{"formula": "Ge3Hf3N8", "sg": "P-6", "xc": "PET-OMAD-S+D3(BJ) (machine-learned potential)", "volume [Å³/atom]": 14.3}
{"formula": "zinc-blende AlSb", "xc": "revPBE", "volume [Å³/atom]": 30.6, "measured": "volume 28.86 Å³/atom (diffraction)"}
{"formula": "Pb2SnO4", "sg": "I4/mmm", "xc": "MACE-MPA-0 (machine-learned potential)", "volume [Å³/atom]": 15.7}
{"formula": "MnFeNi6", "sg": "P4/mmm", "case": "+3.6% biaxial strain parallel to (110)", "xc": "MACE-MPA-0 (machine-learned potential)", "volume [Å³/atom]": 11.9}